Calculated properties

When cubic perovskite PbSnO3 in Pm-3m is calculated with TPSS, the enthalpy of formation is -1.43 eV/atom.

We ran GGA-PBE on yttrium orthoaluminate in C2/m and found that its m$_{e}$* is 0.97 mₑ.

We ran HSEsol on YNbO4 in P-4m2 and found that its computed E$_{g}$ (direct) is 3.458 eV. In the lab, YNbO4 (C2/c) shows an optical gap of 4.3 eV (luminescence excitation spectrum).

We ran PET-MAD-S 1.6 (machine-learned potential) on Pt$_{5}$Ga$_{3}$ in Cmmm (pressurized to 10 GPa) and found that its volume is 14.2 Å^3/atom. In the lab, Pt5Ga3 (Cmmm) at ambient pressure shows a volume of 14.74 Å³/atom (diffraction).

We ran SevenNet-0 (machine-learned potential) on Ag$_{5}$LiF$_{6}$ in P$\bar{3}$m1 and found that its volume is 14.1 Å^3/atom.

We ran WC on cubic HfO2 in Fm-3m and found that its harmonic mean of the directional hole effective masses is 0.749 mₑ.

When Mn$_{2}$NiAuAs$_{2}$ in R3m is calculated with revPBE, the density of states N(E) averaged over approximately E$_{F}$ ± 0.2 eV is 0.236 states/eV per atom, the spin polarization P close to the Fermi level is 69.17 % and the largest single-site spin moment (m$_{max}$) is 3.955 μB.

We ran PET-OMat-S (machine-learned potential) on Mg2SbBr in R-3m (remark: without LO-TO splitting) and found that its highest Γ-point phonon frequency is 231 1/cm.

We ran GFN1-xTB (tight binding) on B$_{4}$SbAs$_{3}$ in P$\bar{4}$3m and found that its computed E$_{g}$ (direct) is 1.093 eV.

When Ag$_{2}$GeO$_{2}$ in C2/c is calculated with PW91, the computed band gap is 1.25 eV.

We ran CHGNet 0.3.0 (machine-learned potential) on Ti in Im-3m and found that its volume is 17.5 Å^3/atom. When Ti (Im-3m) is measured, the volume is 17.68 Å³/atom (298 K, diffraction).

We ran r²SCAN on IrCu in P$\bar{6}$m2 (+0.75% isotropic strain within the (0001) plane) and found that its density of states N(E) averaged over approximately E$_{F}$ ± 0.2 eV is 1.178 states/eV per atom, its mean magnitude of the group velocity on the Fermi surface is 3.004 10⁵ m/s, its total energy per atom referenced to zero strain is 2.498 meV per atom and its half-trace of the in-plane stress tensor (compression negative) is 3.758 GPa.

When L12 CuNi$_{3}$ (pressurized to 8 GPa) is calculated with DFT-LDA, the mean magnitude of the group velocity on the Fermi surface is 2.586 10⁵ m/s and the largest single-site spin moment (m$_{max}$) is 0.433 μB.

When ordered Zr$_{0.5}$Hf$_{0.5}$O$_{2}$ in I$\bar{4}$m2 is calculated with MACE-MPA-0+D3(BJ) (machine-learned potential), the enthalpy of formation is -3.64 eV/atom.

When tungsten(VI) oxide in Pbca (+2% strain applied along the [001] axis) is calculated with GGA-PBE, the maximum first-shell O–neighbour separation r$_{max}$ is 1.919 Å.

When Cr3Fe3Sn2 in P-6m2 (-1% uniaxial strain along [0001]) is calculated with GGA-PBE, the total magnetic moment per atom is 0.89 μB per atom.